Q: What does DFT (LDA) give for a sheet of GeSb2Se4 in R3m (1 layer) (remark: doubtful: the gap is so narrow that the bands may be crossed or inverted)?
A: The calculated direct gap E$_g$,dir is 0.374 eV.

Task: estimate the MACE-MPA-0 (machine-learned potential) result for Sr$_3$Ca$_5$ in I4/mmm.
Answer: polycrystalline shear modulus in the Voigt-Reuss-Hill approximation 6.42 GPa, isotropic Young's modulus in the Voigt–Reuss–Hill (VRH) scheme 16.92 GPa, Γ-point frequency of the computational cell's topmost phonon branch 136.9 cm^-1, mixing energy relative to Sr and Ca in the Fm$\bar{3}$m structure 16.85 meV atom⁻¹, ν$_{VRH}$ 0.317 and longitudinal sound speed in the polycrystalline material 3.420 km/s

Task: estimate the DFT-PBEsol result for carbon-site nitrogen (N$_{C}$) (site 1 of 2) in Hf$_2$TiC$_3$ in Immm (6.67% N).
Answer: cell parameter a 3.190 Å, lattice constant b 4.510 Å, c 9.553 Å, doped-site bond distance d$_{avg}$, averaged over the 6 nearest neighbours 2.258 Å and change in cell volume per atom -0.381 %

Q: What does DFT-PBE give for gallium-site silicon (Si$_{Ga}$) in GaP (1 in 16)?
A: The cell parameter a is 5.496 Å, the doped-site bond distance d$_{avg}$, averaged over the 4 nearest neighbours is 2.300 Å and the change in cell volume per atom is -0.394 %.

Q: What does PBE+D3(BJ) give for a 2D sheet of bulk Janus 3R-MoSSe (3 layers) (remark: doubtful: the gap is so narrow that the bands may be crossed or inverted)?
A: The calculated direct gap E$_g$,dir is 0.259 eV.

Q: What does PBE+D3(BJ) give for BeZnO$_2$ in I$\bar{4}$2d?
A: The calculated maximum bandgap in the neighbourhood of the Fermi energy is 2.672 eV and the calculated gap between the highest occupied and lowest unoccupied levels is 2.672 eV.

Q: What does DFT-PBE give for zirconium-site scandium (Sc$_{Zr}$) in HfZr in P$\bar{6}$m2 (1 in 18)?
A: The cell parameter a is 3.218 Å, the c is 5.110 Å, the doped-site bond distance d$_{avg}$, averaged over the 12 nearest neighbours is 3.189 Å and the change in cell volume per atom is -0.023 %.

Task: estimate the DFT-HSE06 result for the (11$\bar{2}$0) facet of wurtzite MgTe in P6$_3$mc (16.0 Å film).
Answer: ionization potential (IP) 6.4 eV

Task: estimate the DFT-PBE result for layered hexagonal AlN.
Answer: enthalpy of formation -1.3 eV per atom
Measurements on AlN (P63mc) find a formation enthalpy of -76.47 kcal/mol, or -1.658 eV/atom (single crystal, 298.15 K, direct nitridation calorimetry).

Q: What does DFT-PBEsol give for CaCd$_2$P$_2$ in P$\bar{3}$m1?
A: The cell parameter a is 4.245 Å and the c is 6.929 Å.
Measurements on it find a = 4.277, c = 7.031 Å (diffraction).

Q: What does DFT-PBEsol give for iron-site platinum (Pt$_{Fe}$) in FeCo$_3$ in P$\bar{6}$m2 (1 in 9)?
A: The substitution energy E$_{sub}$ is -0.5 eV.

Q: What does DFT-PBEsol give for the (100) facet of SiGeO$_4$ in Cmmm (6.1 Å film) (remark: doubtful: it includes the strain energy of another functional's geometry)?
A: The surface formation energy is 1.0 J/m^2.

Task: estimate the B3LYP result for GaAl$_5$As$_6$ in P3m1.
Answer: calculated maximum bandgap in the neighbourhood of the Fermi energy 2.337 eV and calculated gap between the highest occupied and lowest unoccupied levels 2.337 eV

Task: estimate the DFT-r2SCAN result for TiAl$_2$ in I4$_1$/amd.
Answer: DOS within ~0.4 eV of E$_F$ 0.410 states/eV per atom

Task: estimate the DFT (LDA) result for the (010) facet of ScCu$_2$InO$_4$ in C2/m (4.9 Å film).
Answer: calculated E$_{gap}$ 0.7 eV

Task: estimate the DFT-PBEsol result for In$_3$GaN$_2$As$_2$ in Pm.
Answer: DOS within ~0.4 eV of E$_F$ 0.132 states/eV per atom and excess enthalpy over a mechanical mixture of Pmc21 In$_2$NAs and Pmc21 Ga$_2$NAs 50.95 meV atom⁻¹

Q: What does DFT-PBE give for the (001) facet of SnSiGe$_2$ in C2/m (21.3 Å film, hydrogen-capped)?
A: The calculated direct gap E$_g$,dir is 0.402 eV.

Q: What does rVV10 give for WMo$_3$Te$_8$ in P$\bar{6}$m2?
A: The cell parameter a is 3.598 Å and the c is 28.46 Å.

Q: What does DFT-PBE give for Co$_3$Ir in Imm2?
A: The enthalpy of formation is 0.0 eV per atom.

Q: What does PET-OMat-S+D3(BJ) (machine-learned potential) give for a 2D sheet of Sb$_2$Se$_2$Te in R3m (1 layer)?
A: The enthalpy of formation is -0.2 eV per atom.

Q: What does DFT-r2SCAN give for the (111) facet of Cu3Au-type MnPt$_3$ (15.6 Å film)?
A: The workfunction is 5.2 eV.

Q: What does DFT (LDA) give for the (11$\bar{2}$0) facet of Ca$_2$N in R$\bar{3}$m (8.9 Å film)?
A: The workfunction is 2.5 eV.
When Ca2N (R-3m) is measured, the work function is 3.5 eV (photoemission).

Task: estimate the rVV10 result for a 2D sheet of SnCuO$_2$ in P4mm (1 layer) (remark: doubtful).
Answer: N(E$_F$) 0.247 states/eV per atom

Q: What does DFT-PBE give for MgZn$_3$Te$_4$ in P6$_3$mc?
A: The calculated density is 4.932 g/cm3, the avg. NN distance r$_{NN}$ is 2.695 Å, the cell parameter a is 8.845 Å, the c is 7.264 Å, the average nearest-neighbor distance around Mg (CN = 4) is 2.799 Å and the average nearest-neighbor distance around Zn (CN = 4) is 2.686 Å.